DFT results

[HSE] cubic HfPdCuSn [F-43m, cubic]: theoretical energy band gap = 0.0 eV
[r²SCAN-L] hexagonal AgCuSn [P-6m2, hexagonal]: electronic density of states near the Fermi level (within about 0.2 eV) = 0.273 states/eV per atom, mean magnitude of the group velocity on the Fermi surface = 9.701 10⁵ m/s
[MACE-MPA-0 (machine-learned potential)] Y2Pt3Cu [R-3m]: elastic stiffness constant C44 = 38.58 GPa, VRH Poisson's ratio = 0.331, aggregate compressional wave velocity V_P = 4.096 km/s, isotropic aggregate V_S = 2.059 km/s, Θ_D (elastic) = 260.5 K
[r²SCAN] InGa3P2Sb2 [P-4m2], -3% biaxial strain in the (001) plane: energy difference ΔE with respect to the unstrained lattice = 15.95 meV per atom, average in-plane stress (σ_xx + σ_yy)/2 (tensile > 0) = -3.437 GPa
[r²SCAN] herzenbergite (SnS), +1% biaxial strain in the (100) plane: wavenumber of the lowest-lying optical phonon at the Brillouin zone centre (negative if imaginary) = 39.40 cm-1, average κ_L at 300 K = 2.520 W/m·K, direction-averaged lattice contribution to the thermal conductivity at 300 K with every element isotopically pure = 2.584 W/m·K; vs expt.: unstrained SnS (Pnma): thermal conductivity = 1.918 W/(m K) (polycrystal, 99% dense, 323 K, total conductivity from thermal diffusivity)
[PET-OMAD-S (machine-learned potential)] GaAl2P2Sb [Imm2]: Voigt–Reuss–Hill shear modulus = 34.99 GPa, Young's modulus (Voigt–Reuss–Hill average) = 89.92 GPa, VRH Poisson's ratio = 0.285, empirically estimated Vickers hardness = 5.284 GPa, aggregate compressional wave velocity V_P = 5.594 km/s, isotropic aggregate V_S = 3.068 km/s
[GGA-PBEsol] rhombohedral Ta2NbMo3 [R-3m, rhombohedral]: electronic density of states near the Fermi level (within about 0.2 eV) = 0.745 states/eV per atom, Voigt–Reuss–Hill shear modulus = 71.54 GPa, Young's modulus (Voigt–Reuss–Hill average) = 194.8 GPa, elastic stiffness constant C11 = 342.0 GPa, elastic stiffness constant C12 = 197.9 GPa, elastic stiffness constant C13 = 175.0 GPa
[GGA-PBEsol] tetragonal MgY2ScN [P4/mmm, tetragonal]: ab-plane ρ × λ = 17.72 10⁻¹⁶ Ω m², ρλ product along [001] = 24.11 10⁻¹⁶ Ω m², VRH Poisson's ratio = 0.216, aggregate compressional wave velocity V_P = 6.181 km/s, isotropic aggregate V_S = 3.720 km/s, Θ_D (elastic) = 444.6 K
[vdW-DF-cx] monoclinic TiSn2Se6 [C2/m, monoclinic]: heat of formation = -0.6 eV per atom
[rVV10] monoclinic ZrNbSe4 [P2/m, monoclinic]: ρ = 5.727 g/cm^3, mean nearest-neighbour (NN) spacing = 2.663 Å, cell length a = 6.220 Å, lattice constant b = 3.661 Å, c = 6.367 Å, β angle of the conventional unit cell = 90.07 degrees
[rMS-RPBEl] trigonal Ca2Al2Se5 [P-3m1, trigonal], +1% biaxial strain in the (0001) plane: theoretical energy band gap = 1.3 eV
[HSE] RbZnBiF6 [P312]: theoretical energy band gap = 5.8 eV
[HISS+SOC] tetragonal LiSrAs [P4/nmm, tetragonal]: theoretical energy band gap = 1.7 eV
[r²SCAN] triclinic CsSnTeS2 [P1, triclinic]: heat of formation = -0.7 eV per atom
[SOGGA11] SrIrGe3 [Fmm2]: electronic density of states near the Fermi level (within about 0.4 eV) = 0.385 states/eV per atom
[PET-MAD-S 1.6 (machine-learned potential)] orthorhombic Mo2SiC [Imm2, orthorhombic]: Voigt–Reuss–Hill shear modulus = 125.4 GPa, Young's modulus (Voigt–Reuss–Hill average) = 327.4 GPa, VRH Poisson's ratio = 0.306, aggregate compressional wave velocity V_P = 7.457 km/s, isotropic aggregate V_S = 3.944 km/s, Θ_D (elastic) = 574.1 K
[r²SCAN] CuGaZn [P4/nmm], on the lattice of CuGaAl: bulk resistivity at room temperature = 7 μΩ·cm
[CHGNet 0.3.0 (machine-learned potential)] monoclinic ordered FeAl1.5Ga0.5 [C2, monoclinic], +1% biaxial strain in the (001) plane: mean atomic volume = 13 A^3/atom
[SCAN+rVV10] hexagonal TiNiSi [P-62m, hexagonal]: heat of formation = -0.9 eV per atom
[GGA-PBEsol] antifluorite Li2O, +2.4% biaxial strain in the (110) plane, other dimensions held (remark: without LO-TO splitting): highest phonon wavenumber at q = 0 (without LO–TO splitting) = 517 cm-1; vs expt.: unstrained Li2O (antifluorite, Fm-3m): highest zone-centre phonon = 520 cm⁻¹ (powder, Raman spectroscopy)
[GGA-PBEsol] monoclinic ordered Ta0.5Nb0.5W [Pm, monoclinic], on the lattice of TaW2Mo: bulk resistivity at room temperature = 5 μΩ·cm
[DFT-LDA] Ti2NiAu [P4mm]: heat of formation = -0.4 eV per atom
[HSE] orthorhombic Ti3Ge [Cmcm, orthorhombic]: mean atomic volume = 16 A^3/atom
[r²SCANh] BeMg3Te4 [Cm]: theoretical energy band gap = 3.3 eV